First-principles data

When CsTlO2 (space group R-3m) is calculated with HSE06 hybrid DFT, the calculated band-gap energy is 2.17 eV.
We ran r2SCAN meta-GGA on HfTaMn4 (space group F-43m) and found that its largest local moment is 2.39 μ_B, its magnetic polarization J is 0.00 T and its modulus of the electron spin polarization P(E_F) is 0.0 %.
We ran r2SCAN+U on LiCoPO4 (space group Pna21) and found that its V/N is 11.9 Å^3/atom. In the lab, LiCoPO4 (Pnma) shows a volume of 10.16 Å³/atom (298 K, diffraction).
When cesium tin(IV) iodide (space group Fm-3m) is calculated with HSE06 hybrid DFT, the calculated lowest direct bandgap is 0.96 eV.
We ran HSE06 hybrid DFT on zinc metaborate (space group I-4) and found that its calculated band-gap energy is 6.99 eV.
We ran r2SCAN meta-GGA on BaFe2TeSe2 (space group Pm) and found that its density is 5.45 g cm⁻³ and its energy of cohesion is 4.12 eV atom⁻¹.
When RbBeAuS2 (space group Fmmm) is calculated with HSEsol, the calculated band-gap energy is 2.82 eV.
When KAs2BrCl6 (space group Cmc2_1) is calculated with HSE06 hybrid DFT, the calculated band-gap energy is 3.81 eV.
We ran r2SCAN meta-GGA on LaRhSn2 (space group Cmcm) and found that its V/N is 24.3 Å^3/atom.
We ran DFT (PBE) on Cs2CuVSe4 (space group Fddd) and found that its density is 4.27 g cm⁻³ and its energy of cohesion is 3.55 eV atom⁻¹.
We ran r2SCAN+rVV10 on ZnBe2Mn2S5 (space group P3m1) and found that its enthalpy of formation is -1.06 eV atom⁻¹.
We ran a study of an altermagnet's splitting in HSE06 (with r2SCAN's k-mesh correction) on YCrO2S (space group Imma) (remark: from a coarse k-mesh) and found that its mean altermagnetic spin-splitting energy calculated with the HSE06 hybrid functional is 0.163 eV.
We ran r2SCAN+rVV10 on Fr2TlBr5 (space group P4/mmm) and found that its V/N is 41.6 Å^3/atom.
When GaAl2BC (space group P6_3/mmc) is calculated with r2SCAN meta-GGA, the density is 3.95 g cm⁻³, the decomposition energy ΔE_d (compound minus competing phases) is 182 meV/atom and the energy of cohesion is 4.74 eV atom⁻¹.
We ran DFT (PBE) on CsTl4Br5 (space group C2/m) and found that its net magnetization is 0.00 Bohr magnetons per atom.
When Ca2MnTaO6 (space group P2_1/m) is calculated with r2SCAN+U, the enthalpy of formation is -3.08 eV atom⁻¹.